Calculated properties

With r²SCAN+U, we obtain for WO (space group Cccm) a B0 of 148 GPa.
Calculations on monoclinic Cs4SnO4 (cesium tin oxide) (space group P21/c) with r2SCAN meta-GGA yield a B0 of 26 GPa.
With r2SCAN meta-GGA, we obtain for orthorhombic Ca2GaAlO5 (calcium gallium aluminum oxide) (space group Ima2) a B0 of 150 GPa.
Calculations on tetragonal RbBa4Zr4N8F (space group I4/mmm) with r2SCAN meta-GGA yield a B0 of 88 GPa.
With r²SCAN+rVV10, we obtain for orthorhombic ordered Mg0.75Zn2.25As2 (space group I212121) a B0 of 64 GPa.
With r2SCAN meta-GGA, we obtain for Mg6HfN2 (space group P-3m1) a B0 of 70 GPa.
With r2SCAN meta-GGA, we obtain for trigonal MgBeBN (space group P-3m1) a B0 of 174 GPa.
Calculations on orthorhombic CrIr2V3O12 (chromium iridium vanadium oxide) (space group Imma) with r²SCAN+U yield a B0 of 105 GPa.
With r2SCAN meta-GGA, we obtain for TiWO5 (space group C2/m) a B0 of 152 GPa.
Calculations on cubic ordered LiIn0.5Al0.5 (space group F-43m) with r2SCAN meta-GGA yield a B0 of 45 GPa.
Calculations on Ni2PdSn4 (space group C2/m) with r2SCAN meta-GGA yield a B0 of 110 GPa.
Calculations on orthorhombic Nd2WO6 (neodymium tungsten oxide) (space group P212121) with r²SCAN+U yield a B0 of 130 GPa.
Measurements on SnSb2Te4 (R-3m) find a bulk modulus of 31.6 GPa (300 K, high-pressure powder XRD). With r²SCAN+rVV10, we obtain for rhombohedral SnSb2Te4 (space group R-3m) a B0 of 33 GPa.
When WB (I41/amd) is measured, the bulk modulus is 381 GPa (powder, radial X-ray diffraction in a diamond anvil cell to 36 GPa). Calculations on MoB-type WB with r2SCAN meta-GGA yield a B0 of 362 GPa.
Experimentally, GeSe (Pnma) has a bulk modulus of 37.9 GPa. Calculations on rhombohedral GeSe (space group R-3m) with r²SCAN+rVV10 yield a B0 of 33 GPa.
With r²SCAN+rVV10, we obtain for triclinic ordered Hg2GaTe3I0.5Br0.5 (space group P1) a B0 of 25 GPa.